formula	symmetry	method	result	experimental value
Ti3Ir2AuGa2Al	Amm2	PBEsol	D(E) averaged from about 0.2 eV below to about 0.2 eV above E_F 0.455 states/eV per atom; shear modulus (VRH average) 86.95 GPa; Hill-averaged Young's modulus 225.1 GPa; Poisson's ratio (Voigt–Reuss–Hill average) 0.294; speed of sound (longitudinal, polycrystalline) 5.249 km s⁻¹; speed of sound (shear waves, polycrystal) 2.833 km s⁻¹	-
Al2Cl2IBr3	P1	HSE06+D3(BJ)	ΔH_f -1.47 eV/atom	-
LiAuS	Cmcm	LDA	mean atomic volume 18.2 Å^3/atom	LiAuS (Fddd): volume = 18.69 Å³/atom (153 K, diffraction)
cesium silver bismuth chloride double perovskite	Fm-3m	PBEsol	one-third of the trace of the high-frequency dielectric tensor 4.462; orientationally averaged refractive index in the long-wavelength limit 2.112; optical anisotropy Δn (n_e − n_o) 0.000	-